Compound & Space group & Functional & Result & measured \\
\hline
InScCs2Br6 & I4/m & r²SCAN+rVV10 & density 4.07 g/cc; atomization energy per atom 3.51 eV atom⁻¹ & - \\
VZrF6 & R-3 & r²SCAN+U & cell volume per atom 16.9 Å³/atom & VZrF6 (Fm-3m): volume 16.74 Å³/atom (diffraction) \\